First-principles data

PBE+D3(BJ) gives RuSe2 [P63/mmc] a volume per atom of 19.5 Å³/atom. As measured, RuSe2 (Pa-3) has a volume of 17.41 Å³/atom (diffraction). PBE gives a 2D sheet of Sn$_2$SeTe (+1% biaxial strain in its plane) (remark: doubtful: the k-points may have missed a band edge, or a crossing of bands) an effective mass of electrons of 0.11 m_e. PBE gives FeSi-type RuSi (+1.5% uniaxial strain along [001], other dimensions held) an average nearest-neighbor distance of 2.407 angstrom, a minimum first-shell distance around Ru of 2.407 angstrom and a maximum first-shell Ru–neighbour separation r$_{max}$ of 2.922 angstrom. PBEsol predicts that FeAl [Pm-3m] (at 7.5 GPa) has a magnetization M of 0.32 μ_B/atom. WC predicts that TaTiB2 [R-3m] has an electronic DOS in a window of about ±0.2 eV centered on the Fermi energy of 0.370 states/eV per atom and a mean Fermi speed of 6.489 10⁵ m/s. PBEsol predicts that CdMgSSe [Pmm2] has a bulk elastic modulus of 54 GPa. r2SCAN+D3(BJ) predicts that WMoSe$_3$Te [P3m1] (-2.4% biaxial strain in the (0001) plane) has a directionally averaged hole effective mass (harmonic mean) of 1.856 m_e, an energy relative to the unstrained structure of 17.73 meV/atom and an average in-plane normal stress (+ tensile, − compressive) of -5.581 GPa. PBEsol predicts that BaCdSn$_2$O$_6$ [R3] (remark: doubtful) has a directionally averaged hole effective mass (harmonic mean) of 2.211 m_e.